Calculated properties

Compound; Symmetry; Case; experiment; Functional; Remark; Result
Hg₂PdTi; P4/mmm, no. 123; -; -; PET-OMat-S (machine-learned potential); not the ground state; average volume per atom 19 Å³ per atom
RuLaBa₂O₆; R3̄, no. 148; ε = +1.6% along [11̄00], all other strain components zero; -; DFT-PBEsol; -; net magnetic moment μ 0.3 μB per atom
C₁₈H₁₂N₆NiS₄; P1̄, no. 2; -; volume 12.39 Å³/atom (15 K, diffraction); r2SCAN+D3(BJ); -; average volume per atom 12 Å³ per atom
C₁₈H₁₀Cl₂O₂Te₂; P1̄, no. 2; -; -; rVV10; -; formation enthalpy -0.1 eV/atom
potassium hexabromoplatinate; P4/mnc, no. 128; +0.75% (001) biaxial strain; unstrained K2PtBr6 (Fm-3m): volume 30.80 Å³/atom (diffraction); PET-OMAD-S (machine-learned potential); -; average volume per atom 30 Å³ per atom
Ir₃PuB₂; P6/mmm, no. 191; +2.4% (0001) biaxial strain; -; DFT-r2SCAN; -; average volume per atom 14 Å³ per atom
LiAgIn2Sn2Se8; Imm2; -; -; DFT-PBEsol; -; average volume per atom 25 Å³ per atom
VBaSSe₂; Amm2, no. 38; non-spin-polarized; -; HLE17; doubtful: the gap is so narrow that the bands may be crossed or inverted; theoretical minimum direct band gap 0.063 eV
HgCd₅STe₅; Pmm2, no. 25; -; -; PET-OMat-S (machine-learned potential); -; "Hill-averaged shear modulus G_H 14.28 GPa; polycrystalline Young's modulus (Hill) 37.88 GPa; Poisson's ratio (Voigt–Reuss–Hill average) 0.326; longitudinal sound speed in the polycrystalline material 3.106 km/s; aggregate shear-wave velocity V_S 1.578 km/s; elastic Debye temperature θ_D 161.7 K"
SnSmO; P4/nmm, no. 129; -; -; DFT-HSE06; -; theoretical electronic band gap 0.0 eV
Mo₅Ta₃; Imm2, no. 44; under 4 GPa; -; DFT-HSE06; -; theoretical electronic band gap 0.0 eV
Nb₂TaSi₆; I2₁2₁2₁, no. 24; I212121 chemical order, 67% hetero-pairs; -; DFT-PBEsol; -; average volume per atom 14 Å³ per atom
Si2Ge3; R3m; -; -; DFT-PBEsol; -; average volume per atom 22 Å³ per atom
Cd₃Hg₂Te₅; R3m, no. 160; +2% (112̄0) biaxial strain; -; SOGGA; -; "E_strain 5.258 meV per atom; mean in-plane stress σ_∥ (positive = tensile) 1.317 GPa"
SnPdSc; P6̄2m, no. 189; ε_[0001] = +2%, uniaxial; -; DFT-PBEsol; -; average volume per atom 19 Å³ per atom
Cr₂VTiN₄; Pmmm, no. 47; under 2 GPa; -; DFT-r2SCAN; -; "N(E) within ~0.2 eV of E_F 0.552 states/eV per atom; spin polarization P close to the Fermi level 54.32 %; largest on-site spin moment 2.779 Bohr magnetons"